Computed values

| formula | space group | system | method | remark | formation energy per atom [eV per atom] | observed |
|---|---|---|---|---|---|---|
| Al3P5N8 | Pmm2 | - | rev-vdW-DF2 | - | 0.0 | - |
| tetragonal FePtNi6 | P4/mmm, No. 123 | - | LDA | doubtful: it includes the strain energy of another functional's geometry | 0.0 | - |
| Fe2Co3Pt3 | P4mm | - | GGA-PBEsol | - | -0.1 | - |
| monoclinic HfNb5C5 | Cm, No. 8 | - | SCAN | doubtful: it includes the strain energy of another functional's geometry | -0.8 | - |
| monoclinic Pr4V7Sn2Ge4 | C2/m, No. 12 | - | GGA-PBE | - | -0.3 | - |
| orthorhombic GeSi2O6 | C222, No. 21 | - | LDA | doubtful: it includes the strain energy of another functional's geometry | -2.7 | - |
| zinc-blende PbTe | F-43m | - | GGA-PBE | - | -0.2 | PbTe (Fm-3m): formation enthalpy -70.6 kJ/mol (at 298 K) |
| rhombohedral GaAlO3 | R3m, No. 160 | - | r²SCAN | doubtful: it includes the strain energy of another functional's geometry | -2.7 | - |
| Y3LuSi6N8O6 | Cm | - | GGA-PBE | doubtful: it includes the strain energy of another functional's geometry | -2.0 | - |
| Ga4Se3S | P3m1 | - | r2SCAN+D3(BJ) | - | -0.7 | - |
| ZrSiC2 | P3m1 | - | PET-OMat-S+D3(BJ) (machine-learned potential) | - | -0.1 | - |
| rock-salt AgCl | Fm-3m | started as P21/m | GGA-PBEsol | doubtful: it includes the strain energy of another functional's geometry | -0.4 | formation enthalpy -127.1 kJ/mol, or -0.6587 eV/atom (chlorargyrite, 298.15 K) |
| trigonal Pt2Te2SeS | P3m1, No. 156 | - | PBE+D3(BJ) | - | -0.4 | - |
| trigonal HfTi3O8 | P3m1, No. 156 | - | GGA-PBE | - | -3.1 | - |
| trigonal Cd4S3Se | P3m1, No. 156 | - | GGA-PBE | - | -0.6 | - |
| orthorhombic Li2FBr | Pmmn, No. 59 | - | GGA-PBE | - | -2.1 | - |
| Al4AsPSb2 | Fmm2 | - | PET-OMat-S (machine-learned potential) | - | -0.3 | - |
| trigonal NiZnInSb | P3m1, No. 156 | - | LDA | doubtful: it includes the strain energy of another functional's geometry | -0.1 | - |
| rhombohedral SrHfH6 | R-3m, No. 166 | - | rSCAN | doubtful: it includes the strain energy of another functional's geometry | -0.3 | - |
| orthorhombic YGa7N8 | Cmmm, No. 65 | - | SevenNet-0 (machine-learned potential) | - | -0.3 | - |
| trigonal VTa2CN2 | P3m1, No. 156 | - | GGA-PBEsol | - | -1.0 | - |
| trigonal LiBS2 | P3m1, No. 156 | - | LDA | - | -0.7 | - |
| cubic CsPbCl3 | Pm-3m | - | GGA-PBE | - | -1.6 | - |
| Ge7Sn | Cm | - | MACE-MPA-0 (machine-learned potential) | - | 0.0 | - |